Calculated properties

C8H8N2O2 [C2/c], at 3 GPa by r²SCAN+rVV10 (remark: doubtful) → harmonic mean of the directional hole effective masses 2.729 mₑ
rhombohedral Ga₇P₂As₂Sb₃ [R3m, #160] by MACE-MPA-0 (machine-learned potential) → mean atomic volume 25.4 Å3/atom
Cd2HgZn2Te5 [R3m] by HSE12 → theoretical smallest direct gap 1.406 eV
tetragonal AgGaTe₂ [I4̄2d, #122] by GLLB-SC → harmonic mean of the directional hole effective masses 0.145 mₑ
orthorhombic Sc₂ZnCoGa₄ [Amm2, #38] by r2SCAN → N(E) within ~0.2 eV of EF 0.364 states/eV per atom
MnTiCl6 [R-3], +2.25% shear strain between [11-20] and [0001] by r2SCAN → net magnetization 0.62 μ_B/atom
cubic PtPdSb₄ [Fd3̄m, #227] by PBEsol → mean atomic volume 23.3 Å3/atom
orthorhombic CdCoF₅ [Immm, #71], +1.2% shear strain between [010] and [001] by r2SCAN (remark: doubtful: two programs disagree under PBEsol) → net magnetization 0.57 μ_B/atom
rock-salt LiH by WC → Voigt-Reuss-Hill Poisson ratio ν_VRH 0.068, longitudinal wave speed cL in a polycrystal 11.02 km s⁻¹, speed of sound (shear waves, polycrystal) 7.504 km s⁻¹, Debye temperature from elastic constants 1216 K [measured: Poisson's ratio = 0.086 (polycrystal, 298 K, 6Li isotope, ultrasound), longitudinal speed of sound = 10.15 km/s (polycrystal, 298 K, 7Li isotope, Voigt average of single-crystal constants, ultrasound), transverse speed of sound = 7.18 km/s (polycrystal, 298 K, 6Li isotope, ultrasound), Debye temperature = 1083 K (300 K, from elastic constants, from ultrasonic elastic constants)]
Ir2As3N [P21] by r²SCAN+rVV10 → theoretical band-gap energy 0.45 eV
trigonal Ba₃SSe₂ [P3̄m1, #164] by MACE-MPA-0 (machine-learned potential) → formation energy -2.06 eV atom⁻¹
orthorhombic Cd₂Pb₃Sn₃S₈ [Pmm2, #25], +1.5% uniaxial strain along [100] by r2SCAN → mean atomic volume 24.5 Å3/atom
LiLa2FeO6 [R-3], -3% biaxial strain in the (11-20) plane by HSE06 (remark: not the ground state; doubtful: two programs disagree under PBEsol) → theoretical band-gap energy 2.41 eV
cubic ZrOsCoGa [F4̄3m, #216] by LDA → mean atomic volume 14.2 Å3/atom
Pt6Zn3Al2Ga [Cmmm] by PET-OMat-S (machine-learned potential) (remark: without LO-TO splitting) → ω_max(Γ) 311 cm-1
rhombohedral In₄BNAs₄ [R3m, #160] by HSE06 → theoretical band-gap energy 0.00 eV
Sr4PbTe5 [I4/mmm] by r2SCAN → harmonic mean of the directional hole effective masses 0.243 mₑ
tetragonal AgCu₂AlTe₄ [I4̄2m, #121] by HSE06 → N(E) within ~0.2 eV of EF 0.547 states/eV per atom
hexagonal MoMnGe [P6̄2m, #189] by PBEsol → mean atomic volume 13.5 Å3/atom
CH4N2O [P21212], at 1 GPa by HISS → theoretical band-gap energy 7.94 eV
triclinic C₁₆H₃₀Si₂ [P1̄, #2], at 0.5 GPa by r²SCAN+D3(BJ) (remark: doubtful: two programs disagree under rVV10) → average electron effective mass 6.31 mₑ
orthorhombic Zr₅TiGa₂C₂ [Amm2, #38] by r2SCAN → formation energy -0.79 eV atom⁻¹
tetragonal CsAgF₄ [P4/mmm, #123] by LDA → mean atomic volume 17.3 Å3/atom
tetragonal HfVSb [I4/mmm, #139] by HSE06 → mean atomic volume 19.0 Å3/atom